First-principles data

Compound & Symmetry & System & Theory & Bulk modulus B [GPa] & experiment \\
\hline
rock-salt rubidium fluoride & Fm$\bar{3}$m, cubic & - & PET-OMAD-S (machine-learned potential) & 29 & bulk modulus 26.2 GPa \\
cubic Ag$_{3}$Pb & Pm$\bar{3}$m, cubic & - & DFT (PBE) & 66 & - \\
hexagonal aluminium diboride & P6/mmm, hexagonal & - & PET-OMAD-S (machine-learned potential) & 185 & bulk modulus 170 GPa \\
cubic LaMg$_{2}$ & Fd$\bar{3}$m, cubic & - & DFT (PBEsol) & 38 & - \\
TiNbCN & P3m1 & - & PET-OMat-S (machine-learned potential) & 250 & - \\
columbium & - & - & DFT (PBEsol) & 184 & bulk modulus 171 GPa (isothermal, diamond anvil cell XRD) \\
rhombohedral Ni3Se2 & R32 & - & PET-OMAD-S (machine-learned potential) & 120 & - \\
cubic LiPtAl$_{2}$ & Fm$\bar{3}$m, cubic & - & PET-OMAD-S (machine-learned potential) & 121 & - \\
rhombohedral HfTiC & R3m, rhombohedral & - & PET-OMat-S (machine-learned potential) & 135 & - \\
cubic CoCuGa$_{2}$ & Fm$\bar{3}$m, cubic & - & DFT (PBEsol) & 162 & - \\
rutile germanium oxide & P4$_{2}$/mnm, tetragonal & at p = 4 GPa & DFT (PBEsol) & 252 & GeO2 (P42/mnm) at ambient pressure: bulk modulus 259 GPa (single crystal, ultrasonics) \\
C11b HfPd$_{2}$ & - & - & DFT (PBEsol) & 181 & - \\
cubic CsK$_{3}$Cl$_{4}$ & Pm$\bar{3}$m, cubic & - & PET-OMAD-S (machine-learned potential) & 18 & - \\
AlB2-type tantalum diboride & P6/mmm, hexagonal & - & DFT (r2SCAN) & 316 & bulk modulus 336.3 GPa (AlB2-type hexagonal, powder, equation of state from high-pressure X-ray diffraction) \\
cubic MoCoAgCu & F$\bar{4}$3m, cubic & - & PET-OMat-S (machine-learned potential) & 169 & - \\
orthorhombic Al$_{3}$PAsSb & Imm2, orthorhombic & - & PET-OMAD-S (machine-learned potential) & 65 & - \\
rock-salt scandium monoarsenide & - & - & DFT (PBE) & 86 & - \\
rhombohedral SnSi$_{7}$ & R3m, rhombohedral & - & PET-OMAD-S (machine-learned potential) & 78 & - \\
tetragonal Co$_{2}$HfSi$_{2}$ & I4/mmm, tetragonal & - & DFT (PBEsol) & 207 & - \\
hcp elemental magnesium & P6$_{3}$/mmc, hexagonal & at p = 0.5 GPa & PET-OMAD-S (machine-learned potential) & 37 & Mg (hcp, P63/mmc) at ambient pressure: bulk modulus 35.6 GPa (298 K, annealed) \\
MgZnO2 & R-3m & - & DFT (PBEsol) & 173 & - \\
trigonal AgCuAl & P3m1, trigonal & - & DFT-LDA & 130 & - \\
TiSiO4 & F-43m & - & rigid-ion Morse (force field) & 109 & - \\
monoclinic AlBN$_{2}$ & Cm, monoclinic & (001)-plane biaxial strain: +1% & rev-vdW-DF2 & 201 & - \\
rhombohedral Ta$_{3}$W$_{3}$Al$_{2}$ & R32, rhombohedral & - & PET-OMAD-S (machine-learned potential) & 205 & - \\
inverse perovskite La$_{3}$InN & - & - & DFT (r2SCAN) & 69 & - \\
rhombohedral AlBNP & R3m, rhombohedral & - & PET-OMAD-S (machine-learned potential) & 166 & - \\
rhombohedral CdHgSeTe & R3m, rhombohedral & - & PET-OMAD-S (machine-learned potential) & 45 & - \\
tetragonal TaRu$_{2}$Al & P4/mmm, tetragonal & - & DFT (PBEsol) & 247 & - \\
γ-cuprous iodide & - & - & DFT (PBEsol) & 49 & bulk modulus 36.6 GPa (powder, high-pressure neutron diffraction) \\
cubic LiAg$_{2}$Si & Fm$\bar{3}$m, cubic & - & DFT (PBEsol) & 94 & - \\
rhombohedral Ta$_{2}$VB$_{6}$ & R$\bar{3}$m, rhombohedral & - & DFT (PBEsol) & 310 & - \\